DFT results

Crystal & Symmetry & Case & Theory & Remark & Net moment [μB per atom] & lab value \\
\hline
trigonal CoNiCl6 & #162 & - & DFT-LDA & - & 0.12 & - \\
trigonal CsMnOsO6 & #149 & - & GGA-PBEsol & - & 0.38 & - \\
tetragonal MnFe2Al & #123 & lattice parameters set to MnFe2Ga values & DFT-LDA & - & 1.33 & unstrained MnFe2Al (Fm-3m): saturation moment per atom 0.33 μB (spontaneous magnetisation) \\
tetragonal GdCuOSe & #129 & - & HSE06 hybrid DFT & - & 1.75 & - \\
Y3TiO6 & R3 & - & GGA-PBEsol & - & 0.10 & - \\
cubic Mn2CoSn & #216 & - & r2SCAN meta-GGA & - & 2.25 & saturation moment per atom 0.745 μB (polycrystal, 5 K, SQUID) \\
rhombohedral MnBr3 & #148 & moments aligned ferromagnetically & vdW-DF-cx & - & 1.00 & - \\
Ba2IrScO6 & Fm-3m & - & MS0 & - & 0.20 & - \\
MnCo7 & Fm-3m & +1% biaxial strain in the (110) plane & GGA-PBEsol & doubtful & 1.69 & - \\
H4FeO2Br2 & C2/m & spins up-up-down-down & DFT-LDA & - & 0.00 & - \\
C14 NbCo2 & #194 & - & BEEF-vdW & - & 0.50 & - \\
Ni7Cu2 & P-31m & at 4 GPa & HSE06 hybrid DFT & doubtful: the cells may be in different spin or electronic states, so their differences needn't come from the stated change & 0.61 & - \\